When cinnabar-type HgSe (space group P3₂21) is calculated with PET-OMAD-S+D3(BJ) (machine-learned potential), the volume is 24 Å³ per atom. As measured, HgSe (F-43m) has a volume of 28.15 Å³/atom (diffraction).
When RuCoNiAl6 (space group P-3m1) (+2% biaxial strain in the (0001) plane) is calculated with PET-OMat-S (machine-learned potential), the volume is 16 Å³ per atom.
We ran r2SCAN meta-GGA on Zr4Al3 (space group P6/mmm) (+2.4% biaxial strain in the (0001) plane) and found that its volume is 20 Å³ per atom.
We ran DFT (PBE) on CoTaN₂ (space group P6̄m2) and found that its volume is 10 Å³ per atom.